{"formula": "monoclinic HfZrO4", "sg": "Pc", "case": "-1.5% biaxial strain in the (001) plane", "xc": "DFT (PBE)", "remark": "doubtful", "hole mass (harmonic mean over directions) [m_e]": 2.801}
{"formula": "orthorhombic Mg2CdWTe6", "sg": "Pmmn", "xc": "PET-OMAD-S (machine-learned potential)", "formation energy [eV/atom]": -0.09}
{"formula": "HgS", "sg": "P63mc", "case": "-0.5% biaxial strain in the (10-10) plane", "xc": "SevenNet-l3i5+D3(BJ) (machine-learned potential)", "volume [Å³/atom]": 26.0, "measured": "unstrained HgS (F-43m): volume 25.05 Å³/atom (diffraction)"}
{"formula": "rhombohedral Al4HfZrC5", "sg": "R3m", "xc": "PET-OMAD-S (machine-learned potential)", "formation energy [eV/atom]": -0.41}
{"formula": "ScMnCo", "sg": "Amm2", "xc": "DFT (PBE)", "remark": "doubtful", "density of states within about 0.4 eV of the Fermi level [states/eV per atom]": 1.093, "spin polarisation near the Fermi level [%]": -0.93, "largest spin moment on one atom [μB]": 2.217}
{"formula": "NiCo2Si6", "sg": "P-3m1", "xc": "DFT (LDA)", "density of states within about 0.2 eV of the Fermi level [states/eV per atom]": 0.236}
{"formula": "monoclinic Ga3AlO6", "sg": "Cm", "xc": "HSE06@PBE", "calculated band gap [eV]": 4.53, "measured": "Al0.5Ga1.5O3 (alloy, monoclinic beta, C2/m): band gap 5.15 eV (film, XPS energy loss onset)"}
{"formula": "hcp Cd", "xc": "DFT (PBEsol)", "volume [Å³/atom]": 20.8, "measured": "volume 21.59 Å³/atom (diffraction)"}
{"formula": "Ti2W2Co5Ni", "sg": "P4/mmm", "xc": "DFT (r2SCAN)", "remark": "doubtful: it includes the strain energy of another functional's geometry", "formation energy [eV/atom]": -0.08}
{"formula": "tetragonal ZnCuO2", "sg": "P4/mmm", "xc": "DFT (PBEsol)", "remark": "doubtful", "density [g/cm³]": 7.098}
{"formula": "Sc2FeBiO6", "sg": "R3", "xc": "DFT (PBE)", "hole mass (harmonic mean over directions) [m_e]": 2.642, "largest spin moment on one atom [μB]": 4.017}
{"formula": "rhombohedral CuSbOSe", "sg": "R3m", "case": "at 4 GPa", "xc": "DFT (PBEsol)", "volume [Å³/atom]": 17.2}